V3WMn8Al2Si2 [P4/mmm] | r2SCAN | net spin moment 1.18 Bohr magnetons per atom
NiReTa4C4 [P4/nmm] | r2SCAN | V/N 11.5 A^3/atom
Ni2CoSe3 [P63/mcm] | r²SCAN+rVV10 | K0 97 GPa
rock-salt InSb [Fm-3m] | r2SCAN | V/N 28.2 A^3/atom [experimental value: InSb (F-43m): volume = 33.98 Å³/atom (diffraction)]